| formula | symmetry | system | observed | functional | remark | result |
|---|---|---|---|---|---|---|
| YTaO4 | P-4m2 | at p = 10 GPa | YTaO4 (C2/c) at ambient pressure: highest zone-centre phonon = 825 cm⁻¹ (powder, Raman at room temperature) | DFT (r2SCAN) | without LO-TO splitting | highest zone-center phonon 716 cm⁻¹ |
| Sc4TiCd5 | P4/mmm | (110) in-plane biaxial strain of -0.5% | - | HISS | - | magnetic moment 0.14 μB per atom |
| vacancy-ordered double perovskite Cs2TeBr6 | - | [001] axis strained uniaxially by +0.75% | - | PET-MAD-S 1.6 (machine-learned potential) | - | energy relative to the unstrained cell 0.051 meV/atom; uniaxial stress, positive in tension 0.076 GPa |
| Ba2CuOsO6 | I4/m | - | - | DFT-PBEsol | - | density of states within about 0.2 eV of the Fermi level 0.716 states/eV per atom; spin polarisation near the Fermi level 47.67 %; largest spin moment on one atom 0.503 μB |
| Pd5Ge | C2/m | - | - | DFT-PBEsol | - | formation energy -0.33 eV per atom |
| C2H8N6NiS2 | P21/c | at p = 1 GPa | - | MGGAC | - | computed smallest direct gap 2.107 eV |
| ordered Ga0.2In0.8As0.2Sb0.8 | R3m | - | - | DFT (r2SCAN) | - | lattice constant a 4.525 Å; lattice constant c 55.46 Å; density 5.526 g/cm³; mean distance to the nearest neighbour 2.744 Å; shortest distance from In to its first shell of neighbours 2.650 Å; longest distance from In to its first shell of neighbours 2.829 Å |
| Sr2ZnO3 | P-3m1 | - | - | DFT (LDA) | doubtful: the cell is unstable against strain in DFT | elastic constant C11 156.5 GPa; elastic constant C12 133.9 GPa; elastic constant C13 84.53 GPa; elastic constant C33 210.4 GPa; elastic constant C44 59.95 GPa |
| Sr3PtIn3Sn2 | P-62m | [0001] axis strained uniaxially by -0.5% | - | DFT-PBEsol | - | density of states within about 0.2 eV of the Fermi level 0.382 states/eV per atom; energy relative to the unstrained cell 0.150 meV/atom; uniaxial stress, positive in tension -0.381 GPa |
| Ba2HfO4 | I4/mmm | (110) in-plane biaxial strain of -1% | - | HSE06@PBE | - | computed band gap 4.98 eV |
| Pt5Cu7 | Cm | -1.5% biaxial strain in the (001) plane | - | CHGNet 0.3.0 (machine-learned potential) | - | volume 13.5 Å³ per atom |
| Eu4PdCuZn2 | P-6m2 | - | - | r2SCAN+D3(BJ) | - | elastic constant C33 29.64 GPa; elastic constant C44 12.89 GPa; largest spin moment on one atom 7.045 μB; Poisson's ratio (Hill average) 0.328; longitudinal speed of sound in a polycrystal 2.555 km/s; transverse speed of sound in a polycrystal 1.292 km/s |
| ordered AlP0.5As0.5 | Pmn21 | [010] axis strained uniaxially by +2.4% | - | DFT-PBEsol | - | static dielectric constant 11.3 |
| CoPd5 | R32 | -3% biaxial strain parallel to (0001), zero out-of-plane strain | - | MEAM (force field) | - | energy relative to the unstrained cell 49.67 meV/atom; mean in-plane stress, positive in tension -21.09 GPa |
| LuGaB2O6 | R-3 | - | - | SevenNet-0 (machine-learned potential) | - | bulk modulus 156 GPa |
| rock-salt GaAs | Fm-3m | - | GaAs (cubic, F-43m): band gap = 1.4 eV (298 K) | DFT-PBEsol | - | computed band gap 0.00 eV |